{"formula": "ThRhSn", "sg": "Pnma, No. 62", "xc": "r2SCAN", "V/N [Å³/atom]": 22.8}
{"formula": "Li3Co2(PO4)(P2O7)", "sg": "P1", "xc": "r2SCAN+U", "V/N [Å³/atom]": 12.1}
{"formula": "CaMnAs2", "sg": "P21/m", "xc": "PBE", "V/N [Å³/atom]": 20.8}
{"formula": "CsCd₄As₃", "sg": "R3̄m, No. 166", "expt.": "CsCd4As3 (P4/mmm): volume 27.29 Å³/atom (200 K, diffraction)", "xc": "r2SCAN", "V/N [Å³/atom]": 28.3}
{"formula": "Li₂TiAg₂", "sg": "P4/nmm, No. 129", "xc": "r2SCAN", "V/N [Å³/atom]": 16.5}
{"formula": "K₂AuAs", "sg": "C2/c, No. 15", "xc": "r2SCAN", "V/N [Å³/atom]": 32.8}
{"formula": "VRe₅B₃", "sg": "Fmm2, No. 42", "xc": "r2SCAN", "V/N [Å³/atom]": 11.3}
{"formula": "Na2UF6", "sg": "C2/m", "expt.": "Na2UF6 (P3): volume 13.01 Å³/atom (diffraction)", "xc": "r2SCAN+U", "V/N [Å³/atom]": 24.3}
{"formula": "LuTa₂B₆", "sg": "P6/mmm, No. 191", "xc": "r2SCAN", "V/N [Å³/atom]": 9.6}
{"formula": "La2Pd2Cd", "sg": "P4/mbm", "xc": "PBE", "V/N [Å³/atom]": 25.1}
{"formula": "KNaTiF6", "sg": "P4/nmm", "xc": "r2SCAN", "V/N [Å³/atom]": 15.8}
{"formula": "LaZn₃", "sg": "Cmcm, No. 63", "xc": "PBE", "V/N [Å³/atom]": 20.6}